{"compound": "BaPdInSn", "space_group": "R3m", "method": "DFT-PBEsol", "θD from elastic constants [K]": 192.1}
{"compound": "CoSnCl5F", "space_group": "P1", "method": "DFT (r2SCAN)", "compression modulus [GPa]": 34}
{"compound": "CO2", "space_group": "P42/mnm", "system": "at 4 GPa", "method": "PBEsol+D3", "remark": "without LO-TO splitting", "top zone-centre optical mode [cm-1]": 2369, "experiment": "CO2 (alpha-CO2 (cubic), Pa-3): highest zone-centre phonon = 2344 cm⁻¹ (film, 65 K, infrared transmission spectroscopy)"}
{"compound": "Cd2GaPN4", "space_group": "Pmn21", "method": "PET-OMat-S (machine-learned potential)", "remark": "without LO-TO splitting", "top zone-centre optical mode [cm-1]": 889}
{"compound": "Mg2AgZn3", "space_group": "R-3m", "method": "hybrid DFT (HSE06)", "volume [Å³/atom]": 17.2}
{"compound": "Si (silicon)", "space_group": "Ia-3", "system": "-0.8% biaxial strain in the (001) plane", "method": "GFN1-xTB (tight binding)", "computed energy band gap [eV]": 0.00, "experiment": "unstrained Si (BC8, Ia-3): band gap = 0.03 eV (direct)"}
{"compound": "wurtzite GaAs", "space_group": "P63mc", "system": "-1.5% biaxial strain in the (11-20) plane", "method": "TPSSh", "computed Eg (direct) [eV]": 1.174, "strain-induced change in total energy [meV/atom]": 5.488, "mean in-plane stress σ∥ (positive = tensile) [GPa]": -2.408, "experiment": "unstrained GaAs (zincblende, F-43m): band gap = 1.4 eV"}
{"compound": "Ag2SrI4", "space_group": "C2/m", "method": "SCAN", "conduction-band effective mass [mₑ]": 0.30}
{"compound": "W2SeSTe2", "space_group": "P1", "method": "SOGGA", "remark": "doubtful", "conduction-band effective mass [mₑ]": 0.65}
{"compound": "PSF3 (thiophosphoryl fluoride)", "space_group": "Pmn21", "system": "at 1 GPa", "method": "r²SCAN+D3(BJ)", "volume [Å³/atom]": 16.7}
{"compound": "3R-NbSe2", "space_group": "R3m", "system": "-0.5% uniaxial strain along [11-20]", "method": "r²SCAN+D3(BJ)", "density of states N(E) averaged over approximately EF ± 0.2 eV [states/eV per atom]": 0.910, "average electron speed at the Fermi level [10⁵ m/s]": 2.368, "strain-induced change in total energy [meV/atom]": 0.210, "uniaxial normal stress (compression negative) [GPa]": -0.680}
{"compound": "La2Pd2PBiO2", "space_group": "P4mm", "method": "SevenNet-0 (machine-learned potential)", "remark": "doubtful: it relaxed to a cell whose proportions differ from the given one's by over 8%", "volume [Å³/atom]": 20.8}
{"compound": "MgAl2Se4", "space_group": "I-42m", "method": "DFT-PBEsol", "formation enthalpy [eV/atom]": -0.93}
{"compound": "InLaPt2Al2", "space_group": "P-3m1", "method": "rev-vdW-DF2", "remark": "without LO-TO splitting", "top zone-centre optical mode [cm-1]": 301}
{"compound": "AgInGa4Te4Se4", "space_group": "P-42m", "method": "DFT (r2SCAN)", "highest Γ-point phonon frequency of the simulation cell [cm-1]": 257.4}
{"compound": "CdAs2 (cadmium diarsenide)", "space_group": "I4122", "method": "DFT (LDA)", "wavenumber of the lowest-lying optical phonon at the Brillouin zone centre (negative if imaginary) [cm-1]": 48.66}
{"compound": "Cu3Au-type TiIr3", "method": "HSEsol", "volume [Å³/atom]": 13.8, "experiment": "volume = 14.36 Å³/atom (diffraction)"}
{"compound": "Mg2ZnCdSn2O8", "space_group": "Imm2", "method": "DFT-PBEsol", "total (electronic + ionic) dielectric constant": 10.5}
{"compound": "BaSrRh4Ge2As2", "space_group": "Amm2", "method": "PET-OMAD-S (machine-learned potential)", "isotropic shear modulus μ (Hill approximation) [GPa]": 34.86, "Young's modulus (Voigt–Reuss–Hill average) [GPa]": 88.48, "highest Γ-point phonon frequency of the simulation cell [cm-1]": 250.8, "mixing enthalpy with respect to I4mm BaRh2GeAs and I4mm SrRh2GeAs [meV/atom]": 15.57, "Hill-averaged Poisson ratio": 0.269, "longitudinal wave velocity of the polycrystalline aggregate [km/s]": 3.761}
{"compound": "AuIn2SbTe2", "space_group": "I-4m2", "method": "CAM-B3LYP", "computed Eg (direct) [eV]": 2.082}
{"compound": "SnSi3", "space_group": "P-3m1", "method": "hybrid DFT (HSE06)", "computed energy band gap [eV]": 0.43}
{"compound": "MgCdHg2S4", "space_group": "Pm", "method": "PBEsol+D3(BJ)", "remark": "without LO-TO splitting", "top zone-centre optical mode [cm-1]": 368}
{"compound": "Na2BrI", "space_group": "R-3m", "method": "optB88-vdW", "volume [Å³/atom]": 30.1}
{"compound": "In3AlSb4", "space_group": "Amm2", "method": "DFT-PBEsol", "volume [Å³/atom]": 33.2}
{"compound": "Ag2SnSe3", "space_group": "Imm2", "method": "rev-vdW-DF2", "computed energy band gap [eV]": 0.00, "experiment": "Ag2SnSe3 (phase not stated): band gap = 0.81 eV (293 K, photoelectric measurements)"}
{"compound": "AgIn5Se8", "space_group": "P-42m", "method": "DFT-PBEsol", "volume [Å³/atom]": 27.8, "experiment": "volume = 27.86 Å³/atom (diffraction)"}
{"compound": "Fe2CrCSn", "space_group": "P4/mmm", "method": "PET-OMat-S (machine-learned potential)", "volume [Å³/atom]": 11.8}
{"compound": "Zr4RuRh", "space_group": "P4/mmm", "method": "WC", "density of states N(E) averaged over approximately EF ± 0.4 eV [states/eV per atom]": 0.892}
{"compound": "D019 Fe3Ga", "space_group": "P63/mmc", "method": "optB86b-vdW", "density of states N(E) averaged over approximately EF ± 0.2 eV [states/eV per atom]": 0.798, "degree of spin polarisation around EF [%]": 14.70, "largest on-site spin moment [μ_B]": 2.119, "experiment": "Fe3Ga (Fm-3m): ordered moment = 1.5 μB (for Fe, 298 K, site A)"}
{"compound": "Cs4RbCuO2S", "space_group": "P4/mmm", "method": "DFT-PBEsol", "remark": "doubtful", "hole eff. mass (directional harmonic avg.) [mₑ]": 2.117}
{"compound": "MnIrPtAl", "space_group": "F-43m", "method": "r²SCAN+rVV10", "volume [Å³/atom]": 14.0}
{"compound": "BaSb2O6 (barium antimonate)", "space_group": "P4/mmm", "system": "-1% biaxial strain in the (001) plane", "method": "hybrid DFT (HSE06)", "strain-induced change in total energy [meV/atom]": 3.258, "mean in-plane stress σ∥ (positive = tensile) [GPa]": -3.844}